Simulation summary

Compound, Symmetry, System, Method, Remark, Result, expt.
GaBAl3O8, Cm, -, DFT (r2SCAN), "doubtful: the average over energy may be far from the value at the Fermi level itself, and can even change the other way", density of states within about 0.4 eV of the Fermi level 0.400 states/eV per atom, -
Ti2ZnN, R-3m, +2.4% uniaxial strain along [1-100], WC, -, density of states within about 0.2 eV of the Fermi level 0.680 states/eV per atom; mean Fermi velocity 2.735 10⁵ m/s, -
TaNbFe, Fmmm, -, HSEsol, -, volume 15.0 Å³ per atom, -
Gd2S2Te, P-3m1, -, CAM-B3LYP, -, calculated band gap 4.82 eV, -
Sr2Si3, Cmcm, +2.4% biaxial strain in the (001) plane, DFT (r2SCAN), -, longest distance from Si to its first shell of neighbours 2.441 Å; strain normal to the (001) plane -1.259 %, -
HfNF, R-3m, -, sX-LDA, -, calculated band gap 3.10 eV, -
La2MnZnAs2S2, P-4m2, +0.5% biaxial strain in the (100) plane, DFT (r2SCAN), -, net magnetic moment 0.00 μB per atom, -
Sr2MgPd4Sb3, P-4m2, -, revTPSS, doubtful: it includes the strain energy of another functional's geometry, formation energy -0.78 eV per atom, -
CrTi3C2N2, P-6m2, on the lattice of CrMo3C2N2, hybrid DFT (HSE06), -, calculated band gap 0.00 eV, -
FeCo2Pt4Ni, P2/m, -, EAM (force field), -, shear modulus (Hill average) 60.59 GPa; Young's modulus (Hill average) 166.7 GPa; Poisson's ratio (Hill average) 0.376; longitudinal speed of sound in a polycrystal 4.304 km/s; transverse speed of sound in a polycrystal 1.920 km/s; elastic Debye temperature 275.8 K, -
TaPd6Al, P4/mmm, +1% uniaxial strain along [001], DFT (r2SCAN), -, lattice constant a 3.897 Å; lattice constant c 7.875 Å; density 11.75 g/cm³; mean distance to the nearest neighbour 2.756 Å; shortest distance from Ta to its first shell of neighbours 2.756 Å; longest distance from Ta to its first shell of neighbours 2.758 Å, -
BaLaFeHfO6, I-4, -, DFT (PBEsol), not the ground state, onset of strong absorption (10 per μm) 2.176 eV; reflectance at 589 nm 24.82 %; refractive index at 589 nm 2.936; extinction coefficient at 589 nm 0.359; refractive index at 193 nm 2.541; extinction coefficient at 193 nm 1.193, -
Ca2FeO3Cl, P4/nmm, -2% biaxial strain in the (001) plane, DFT (r2SCAN), -, calculated band gap 0.00 eV, unstrained Ca2FeO3Cl (P4/nmm): band gap 2.19 eV (ellipsometry)
LuF3, P63/m, on the lattice of NpF3, hybrid DFT (HSE06), -, calculated smallest direct gap 9.135 eV, -
Cr2AlInSe6, Cm, spins alternating (001) planes, DFT (LDA), -, largest spin moment on one atom 2.992 μB, -
Ba2GaNbO6, P4/mmm, -, r2SCAN+D3(BJ)-ATM, -, calculated band gap 0.98 eV, -